{"formula": "Ni₂PdPt₂Ru", "sg": "#123", "case": "ε_biax = +1% in the (001) plane", "xc": "LDA", "magnetization M [μB/atom]": 0.19}
{"formula": "Al₃As₃In₂Sb₂", "sg": "#44", "xc": "PET-OMat-S (machine-learned potential)", "bulk modulus B [GPa]": 52}
{"formula": "Ag₃F₇Zn₂", "sg": "#139", "case": "at 16 GPa", "xc": "r2SCAN", "lattice constant a [Å]": 3.818, "cell length c [Å]": 19.10, "D_calc [g/cm³]": 7.004, "average nearest-neighbor distance [Å]": 2.024, "shortest Ag–neighbor distance in the first coordination shell [Å]": 2.163, "maximum first-shell Ag–neighbour separation r_max [Å]": 2.700}
{"formula": "RbAgC2", "sg": "P42/mmc", "xc": "PBEsol", "C33 [GPa]": 12.56, "C44 [GPa]": 2.16, "median of the energy distribution of optical transitions [eV]": 5.387, "Poisson's ratio (Voigt–Reuss–Hill average)": 0.298}
{"formula": "NbSe₄Ti", "sg": "#65", "xc": "r2SCAN", "volume [Å³ per atom]": 23.1}
{"formula": "TaGeSb", "sg": "P4/nmm", "xc": "r2SCAN", "lattice constant a [Å]": 3.743, "cell length c [Å]": 8.170, "D_calc [g/cm³]": 10.89, "average nearest-neighbor distance [Å]": 2.759}
{"formula": "AgSSeY", "sg": "#4", "case": "at 2 GPa", "xc": "HSE06", "calculated E_g (direct) [eV]": 1.936}
{"formula": "Sb2S3", "sg": "R-3c", "case": "at 1.5 GPa", "observed": "Sb2S3 (Pnma) at ambient pressure: smallest direct gap 1.72 eV (single crystal, optical absorption)", "xc": "HSEsol", "calculated E_g (direct) [eV]": 1.535, "median of the energy distribution of optical transitions [eV]": 4.121}
{"formula": "Ag₃PS₄", "sg": "#31", "xc": "PBEsol", "m_e* [m_0]": 0.20}
{"formula": "AuIrZr₂", "sg": "#26", "xc": "HSE06", "mean density of states in a window of roughly ±0.2 eV centred on E_F [states/eV per atom]": 0.430}
{"formula": "Al₂FeMgRh₄", "sg": "#123", "xc": "MACE-MPA-0 (machine-learned potential)", "volume [Å³ per atom]": 13.9}
{"formula": "NbO₁₀V₃", "sg": "#1", "case": "at 6 GPa", "xc": "HSE06", "volume [Å³ per atom]": 11.9}
{"formula": "Sc2CoIn", "sg": "P4/mmm", "xc": "PBEsol", "orbital contribution to the magnetic moment of the most magnetic element [μB]": 0.037}
{"formula": "Ni₃S₂", "sg": "#63", "observed": "Ni3S2 (R32): band gap 0 eV (a metal, no gap)", "xc": "HSE06", "calculated bandgap energy [eV]": 0.00}
{"formula": "CuI₅Na₄", "sg": "#166", "xc": "HSE06", "formation energy [eV/atom]": -1.19}
{"formula": "CaFeO₆Sb₂", "sg": "#146", "xc": "vdW-DF-C09", "highest spin moment of any atom [μB]": 3.742}
{"formula": "K2MgCl2Br2", "sg": "I4/mmm", "xc": "vdW-DF-cx", "m_e* [m_0]": 0.38}
{"formula": "LuRu2BP", "sg": "Cmcm", "xc": "AM05", "volume [Å³ per atom]": 14.3}
{"formula": "C₂H₆N₁₀O₂", "sg": "#2", "observed": "volume 8.73 Å³/atom (153 K, diffraction)", "xc": "r²SCAN+D3(BJ)", "volume [Å³ per atom]": 8.7}
{"formula": "SnGeS4", "case": "sheet, on the lattice of SnGeSe4", "xc": "HSE06", "VBM depth below vacuum [eV]": 7.49}
{"formula": "CHf₂Mn₂Si₂", "sg": "#139", "xc": "HSE06", "remark": "doubtful", "formation energy [eV/atom]": -0.44}
{"formula": "Mo₂S₄Se₂W", "sg": "#187", "xc": "r²SCAN+D3(BJ)", "calculated E_g (direct) [eV]": 0.775}
{"formula": "B4AlP3As2", "sg": "Imm2", "xc": "MS0", "formation energy [eV/atom]": -0.32}
{"formula": "Ir2NiCuAl6", "sg": "Amm2", "case": "at 2.5 GPa", "xc": "BEEF-vdW", "reflectivity at 589 nm [%]": 45.26, "refractive index at 589 nm": 3.147, "Im(ñ) at 589 nm": 2.408, "refractive index at 193 nm": 1.879, "Im(ñ) at 193 nm": 2.464}